compound  symmetry  system  theory  remark  electron work function [eV]  observed
YCuAs2 (100)  I4/mmm  t_film = 9.6 Å  DFT-HSE06  -  4.4  -
TaMo3Se8  Pm  atomically thin sheet, 2 ML  rVV10  -  5.5  -
TiTa4Mo5 (110)  P4/mmm  t_film = 6.8 Å  DFT-PBEsol  -  4.8  -
ditantalum nitride (Ta2N)  P-31m  (11-20)-oriented surface, t_film = 5.3 Å  N12  -  3.6  -
EuPdGe3 (100)  I4mm  t_film = 8.9 Å  DFT-HSE06  -  4.2  -
Y2Cu2O5 (100)  C2/m  t_film = 11.5 Å  DFT-r2SCAN  -  4.9  -
YRhAu2 (100)  I4/mmm  t_film = 6.0 Å  DFT-PBEsol  -  4.3  -
Mg6Pd2Zn (11-20)  P-3m1  t_film = 9.2 Å  rev-vdW-DF2  -  3.9  -
TaPt2S2Se4  Cm  atomically thin sheet, 2 ML  v2-sregTM  doubtful  4.9  -
tantalum diselenide (TaSe2)  P-6m2  atomically thin sheet, 4 ML  r2SCAN+D3(BJ)  doubtful: the cells may differ in a second way, such as a distortion that only some of them made, so their differences needn't come from the stated change  5.6  TaSe2 (P63/mmc): work function 5.5 eV (film, 4 layers, in-situ ultraviolet photoemission)
Mg2Pt4Pd2B  I4/mmm  (101) surface, 9.3 Å film  v2-sregTM  -  5.0  -
Ba2Pt2Al (11-20)  R-3m  t_film = 4.4 Å  DFT-PBEsol  -  2.2  -
TiAgIn  -  film with its surfaces parallel to the (11-20) planes, ≈9 Å thick, Ag → Au substitution at the outermost Ag sites  DFT-r2SCAN  -  4.6  -
Zr2AuAg  P4/mmm  (110) surface, 8.6 Å film  r2SCAN+SOC  -  3.7  -
TaMoSe4  Pm  atomically thin sheet, 2 ML  HSE12s  -  5.8  -
Mg2Pd (101)  I4/mcm  t_film = 8.4 Å  DFT-r2SCAN  -  3.8  -